Simulation summary

DFT (PBEsol) predicts that Hf3ZrO8 (P-42m, No. 111) (under uniaxial strain of -3% in the [001] direction) has a total (electronic + ionic) dielectric constant of 49.

rVV10 predicts that Y2PF3 (Cmmm, No. 65) (6 GPa) has a volume of 22 Å³/atom.

DFT-LDA predicts that an atomically thin sheet of MoTe2 (+1% in-plane biaxial strain) has a conduction-band effective mass of 0.51 m_0.

PET-OMat-S (machine-learned potential) predicts that AuNiAl4 (Cccm, No. 66) has a B0 of 108 GPa.

MACE-MPA-0 (machine-learned potential) gives InCu7O4 (C2/m, No. 12) (-3% equibiaxial strain in (001)) a volume of 14 Å³/atom.

DFT (PBEsol) predicts that Ti2VMn2Zn3 (Amm2, No. 38) (+2% equibiaxial strain in (001)) (remark: doubtful) has a net spin moment of 0.4 μB per atom.

DFT (PBEsol) predicts that BaCaTi2O6 (Fm-3m, No. 225) has a theoretical energy band gap of 1.8 eV.

PET-OMAD-S (machine-learned potential) predicts that InSc2AlN4 (P3m1, No. 156) has an elastic stiffness c44 of 55.06 GPa.

rev-vdW-DF2 gives CrGaS2I2 (Pmm2, No. 25) a maximum local spin moment of 2.830 Bohr magnetons.

LDA (VWN) gives In4ISe2S (Cm, No. 8) (1 GPa) a DOS within ~0.2 eV of EF of 0.458 states/eV per atom.

DFT (PBEsol) gives CaLu2FeO6 (R-3, No. 148) a formation enthalpy of -2.8 eV/atom.

DFT (PBE) gives TaNbO5 (P2/m, No. 10) a volume of 18 Å³/atom.

DFT-LDA predicts that ScB7N8 (P-6m2, No. 187) (remark: doubtful: it includes the strain energy of another functional's geometry) has a formation enthalpy of -0.8 eV/atom.

rigid-ion Morse (force field) predicts that ZrTiO4 (Cm, No. 8) ((010) in-plane biaxial strain of +2.4%, no out-of-plane cell relaxation) has a strain energy of 20.13 meV/atom and an average in-plane stress (tensile positive) of 9.245 GPa.

rVV10 predicts that In2Sc4N3Sb3 (P3m1, No. 156) has a volume of 22 Å³/atom.

PW91 predicts that HfCu (R-3m, No. 166) has a DOS within ~0.2 eV of EF of 1.110 states/eV per atom and a Fermi velocity averaged over the Fermi surface of 3.341 10⁵ m/s.

WC gives CrBr3 (R-3, No. 148) a net spin moment of 0.8 μB per atom. Experimentally, CrBr3 (R-3) has a saturation moment per atom of 0.75 μB (BiI3 type, saturation magnetization, easy axis c).

AM05 predicts that CuPt-ordered InGaP2 (R3m) (at 1.5 GPa) has a volume of 23 Å³/atom.

DFT (PBEsol) gives GaAlAs2 (P-4m2, No. 115) a G_Hill of 41.27 GPa and a polycrystalline Young's modulus (Hill) of 103.7 GPa.

DFT (PBEsol) gives an atomically thin sheet of In2Ga2SSe3 (+2.4% in-plane biaxial strain) (remark: doubtful) an EA of 4.6 eV.

GFN1-xTB (tight binding) gives an atomically thin sheet of PbSe (+2.4% in-plane biaxial strain) a strain energy of 14.92 meV/atom and an average in-plane stress (tensile positive) of 2.289 N/m.

DFT (PBE) gives Ti2Nb3Mo3 (Pmm2) (-1.2% biaxial strain in the (010) plane) a DOS within ~0.2 eV of EF of 1.210 states/eV per atom, a strain energy of 3.981 meV/atom and an average in-plane stress (tensile positive) of -2.927 GPa.

MACE-MPA-0 (machine-learned potential) gives Li2HfN2 (P-3m1) a volume of 10 Å³/atom.

DFT (PBE) gives In3Sn (Cmmm, No. 65) (+1.5% equibiaxial strain in (010)) (remark: doubtful) a Fermi velocity averaged over the Fermi surface of 9.504 10⁵ m/s.

DFT (PBE) gives TaP (P-6m2) (at 2.5 GPa) a volume of 16 Å³/atom.

DFT (PBEsol) gives Ga2In3P5 (Imm2, No. 44) a conduction-band effective mass of 0.07 m_0.

DFT (PBE) gives SnGeO4 (Cmmm, No. 65) a G_Hill of 98.71 GPa and a polycrystalline Young's modulus (Hill) of 252.0 GPa.

DFT (PBEsol) predicts that TiSiO4 (C2, No. 5) (+1% equibiaxial strain in (001)) (remark: doubtful) has a conduction-band effective mass of 6.53 m_0.

DFT-LDA gives Ni2Ge (P6_3/mmc, No. 194) (20 GPa) a DOS within ~0.2 eV of EF of 0.532 states/eV per atom.

DFT (PBEsol) predicts that Ga3AlSb4 (Cm, No. 8) (+2.4% equibiaxial strain in (001)) has a cell parameter a of 14.71 Å, a cell parameter along the b axis of 4.439 Å, a cell parameter along the c axis of 7.396 Å, a volumetric mass density of 5.070 g/cm³, an average distance from each atom to its closest neighbor of 2.667 Å and a minimum first-shell distance around Sb of 2.660 Å.

PET-MAD-S 1.6 (machine-learned potential) predicts that millerite (NiS) (R3m, No. 160) has a volume of 14 Å³/atom. When NiS (R3m) is measured, the volume is 13.96 Å³/atom (diffraction).

PBE0@PBE predicts that WSSe (R3m) has a theoretical direct band gap of 3.023 eV. When WSSe (alloy, P63/mmc) is measured, the optical gap is 1.77 eV (1 layer, micro-photoluminescence peak).